Computed values

compound & symmetry & case & theory & remark & result & measured \\
\hline
SrAg2SnGe & Imm2 & - & DFT (PBEsol) & - & bulk modulus 66 GPa & - \\
Pd$_2$Au intermetallic & Immm & - & DFT (PBEsol) & - & volume 15 Å³ per atom & - \\
bismuth scandium sulfide (BiScS$_3$) & P2$_1$/m & - & MACE-MPA-0 (machine-learned potential) & - & formation energy -1.1 eV per atom & - \\
barium copper oxide (BaCu$_2$O$_2$) & I4$_1$/amd & - & hybrid DFT (HSE06) & - & calculated band gap 2.6 eV & - \\
Co$_{10}$SiGe & Imm2 & - & AM05 & - & density of states within about 0.4 eV of the Fermi level 1.221 states/eV per atom; spin polarisation near the Fermi level -56.29 %; largest spin moment on one atom 1.396 μB & - \\
Fe$_2$BiSbO$_8$ & Immm & - & SevenNet-0 (machine-learned potential) & without LO-TO splitting & highest zone-center phonon 644 cm⁻¹ & - \\
Rb2Na3LiH6 & C2 & - & r2SCAN+D3(BJ) & - & static dielectric constant 10 & - \\
W$_2$Ru$_3$Ir$_3$ intermetallic & Amm2 & - & optB86b-vdW & - & density of states within about 0.2 eV of the Fermi level 0.535 states/eV per atom & - \\
Ta$_5$W intermetallic & P$\bar{3}$m1 & - & DFT (PBEsol) & - & volume 17 Å³ per atom & - \\
barium zirconium nitride (BaZrN$_2$) & P4/nmm & - & DSH & - & calculated band gap 2.4 eV & band gap = 1.97 eV (polycrystal, optical absorption edge) \\
hafnium platinum boride (HfPt$_3$B) & Pm$\bar{3}$m & on the lattice of HfRh3B & MACE-MPA-0 (machine-learned potential) & without LO-TO splitting & highest zone-center phonon 649 cm⁻¹ & - \\
BaMg$_2$Ag$_2$ intermetallic & I4/mmm & - & DFT (PBEsol) & - & density of states within about 0.2 eV of the Fermi level 0.556 states/eV per atom; shear modulus (Hill average) 14.99 GPa; Young's modulus (Hill average) 40.05 GPa; elastic constant C11 52.91 GPa; elastic constant C12 33.18 GPa; elastic constant C13 33.49 GPa & - \\
TiNb$_4$ intermetallic & R$\bar{3}$m & - & MACE-MPA-0 (machine-learned potential) & without LO-TO splitting & highest zone-center phonon 199 cm⁻¹ & - \\
PbClBr & P4/nmm & - & DFT (r2SCAN) & - & lowest optical phonon at the zone centre (negative if imaginary) 21.59 cm⁻¹ & - \\
AgScIrPt intermetallic & F$\bar{4}$3m & - & hybrid DFT (HSE06) & - & formation energy -0.5 eV per atom & - \\
GeSi$_5$C$_6$ & P$\bar{4}$m2 & - & DFT (LDA) & - & volume 10 Å³ per atom & - \\
Y$_2$MnRe$_3$Al$_4$C$_2$ & Fmmm & on the lattice of Y2MnFe3Al4C2 & DFT (PBEsol) & without LO-TO splitting & highest zone-center phonon 1094 cm⁻¹ & - \\
rock-salt aluminum arsenide & - & - & GFN1-xTB (tight binding) & - & volume 17 Å³ per atom & AlAs (F-43m): volume = 22.67 Å³/atom (diffraction) \\
L12 FePd$_3$ & Pm$\bar{3}$m & +3% biaxial strain in the (110) plane & WC & - & magnetic moment 1.1 μB per atom & unstrained FePd3 (Pm-3m): saturation moment per atom = 1.09 μB (experimental moment per formula unit) \\
magnesium niobium oxide (Mg$_3$Nb$_2$O$_8$) & C2/m & -3% uniaxial strain along [001] & hybrid DFT (HSE06) & - & calculated band gap 6.1 eV & - \\
SiCO$_2$Cl & C2/m & - & r2SCAN+rVV10 & doubtful & hole mass (harmonic mean over directions) 1.919 m_e & - \\
lutetium aluminum indium oxide (Lu$_2$AlInO$_6$) & P2$_1$/c & - & DFT (r2SCAN) & - & static dielectric constant 19 & - \\
BaCuSn$_3$ intermetallic & I4mm & -0.5% biaxial strain in the (100) plane & DFT (r2SCAN) & - & lowest optical phonon at the zone centre (negative if imaginary) 67.54 cm⁻¹ & - \\
Pt$_3$Cu intermetallic & I4/mmm & - & DFT (r2SCAN) & - & phonon-limited resistivity at 300 K 24 μΩ cm & - \\